Compound, Symmetry, System, Theory, Remark, Result, measured
In4P3As, Pm, -, PET-MAD-S 1.6+D3(BJ) (machine-learned potential), -, V/N 26.0 Å3/atom, -
AlGa2Sb3, No. 119, -, PBEsol, -, bulk modulus 53 GPa, -
O5SbTa, No. 6, external pressure of 6 GPa, PET-OMat-S (machine-learned potential), -, V/N 13.6 Å3/atom, -
Mn2CoNi, Pmmm, -, r2SCAN, -, density of states N(E) averaged over approximately E_F ± 0.4 eV 0.795 states/eV per atom; degree of spin polarisation around E_F -43.41 %; maximum local spin moment 3.470 μ_B, -
alpha-LiAlO2, R-3m, -1% biaxial strain in the (0001) plane, PBE, -, V/N 8.1 Å3/atom, "unstrained LiAlO2 (P41212): volume = 10.43 Å³/atom (345 K, diffraction)"
WReO6, P4/mmm, -2.4% biaxial strain in the (001) plane, PBEsol, -, calculated band gap 0.00 eV, -
ordered Ga0.75Al0.25As, No. 160, "+2% [1-100] uniaxial strain, lateral dimensions fixed", PBEsol, -, calculated lowest direct bandgap 0.439 eV, "Ga0.75Al0.25As (alloy, F-43m): band gap = 1.81 eV (film, 300 K, direct, reflectivity)"
CdCl2, -, "nanosheet, uniaxial strain ε_yy = +2%, y in-plane and ⊥ shortest lattice vector", HSE06, -, valence band maximum below the vacuum level 8.82 eV, -
Fe2CoNi, P4/mmm, -, EAM (force field), -, bulk modulus 141 GPa, -
Al6SSe5, No. 8, -, rev-vdW-DF2, -, V/N 24.6 Å3/atom, -
Zn5S2Se2Te, Imm2, -, PBEsol, -, V/N 22.1 Å3/atom, -
C3HfN6Sr, No. 146, applied [0001]–[1-100] shear of +2.25%, r2SCAN, -, calculated lowest direct bandgap 4.095 eV, -
LaBiAl2O6, Fm-3m, -, PET-OMat-S (machine-learned potential), -, V/N 11.0 Å3/atom, -
B4CoFe2Ni, No. 6, (010)-plane biaxial strain: +2%, PBEsol, -, total magnetic moment per atom 0.16 μB per atom, -
antifluorite Li2O, -, -, PET-MAD-S 1.6 (machine-learned potential), without LO-TO splitting, top zone-centre optical mode 563 cm^-1, "highest zone-centre phonon = 520 cm⁻¹ (antifluorite, powder, Raman spectroscopy)"
NbNi2Sc, No. 6, -, PBE, -, density of states N(E) averaged over approximately E_F ± 0.2 eV 0.727 states/eV per atom; mean magnitude of the group velocity on the Fermi surface 2.067 10⁵ m/s, -
Sc4AlN5, R-3m, -, MACE-MPA-0 (machine-learned potential), -, V/N 10.9 Å3/atom, -
AlAs2B, No. 187, -, PBE+D3(BJ), -, bulk modulus 44 GPa, -
K4ZnP2, C2221, "+4.5% biaxial strain in the (001) plane, other dimensions held", PBEsol, doubtful, hole conductivity effective mass (directional harmonic mean) 1.376 m_0, -
ordered W0.5Mo0.5Ge0.5Si1.5, No. 38, +3% [100] uniaxial strain, PBE, doubtful, density of states N(E) averaged over approximately E_F ± 0.2 eV 0.109 states/eV per atom, -
Ge3Si2Sn, No. 156, -, PBE, -, lowest optical phonon frequency at Γ (imaginary shown as negative) 51.50 cm^-1, -
theta-NTa, -, (0001)-plane biaxial strain: -0.5%, CHGNet 0.3.0 (machine-learned potential), -, lowest optical phonon frequency at Γ (imaginary shown as negative) 411.5 cm^-1, -
Co3InO6, No. 146, -, WC, doubtful: it includes the strain energy of another functional's geometry, formation enthalpy -1.15 eV/atom, -
fluorite-type PtAl2, Fm-3m, -1% biaxial strain in the (001) plane, MEAM (force field), without LO-TO splitting, top zone-centre optical mode 384 cm^-1, -
InGa5P5As, P3m1, -, r2SCAN, doubtful, average ε_∞ 10.09, -
ordered Ga0.5In0.5Sb, No. 216, -, PBE+D3, -, V/N 33.0 Å3/atom, -
O6Sn2TlY, No. 121, -, LDA, -, calculated band gap 0.00 eV, -
Ni8Pd3Pt, No. 12, -, PBEsol, -, V/N 12.0 Å3/atom, -
K2NiO2, I4/mmm, -2% biaxial strain in the (001) plane, PBEsol, -, cell length a 3.840 Å; unit cell dimension c 12.76 Å; D_calc 2.981 g cm⁻³; average nearest-neighbor distance 2.103 Å; minimum first-shell distance around O 1.686 Å; longest O–X distance (X = first-shell neighbor) 1.686 Å, "unstrained K2NiO2 (I4/mmm): a = 3.953, c = 12.853 Å"
NaGaTe2, I4/mcm, at 1 GPa, r2SCAN, -, hole conductivity effective mass (directional harmonic mean) 0.479 m_0, -
Ge4MoV, No. 11, -3% [100] uniaxial strain, PBEsol, -, longest V–X distance (X = first-shell neighbor) 2.880 Å; average transverse strain 0.850 %, -
BaCClNS, No. 11, +1.5% [010] uniaxial strain, PBE, -, lowest optical phonon frequency at Γ (imaginary shown as negative) 56.03 cm^-1; average ε_∞ 3.312; orientationally averaged refractive index in the long-wavelength limit 1.820, -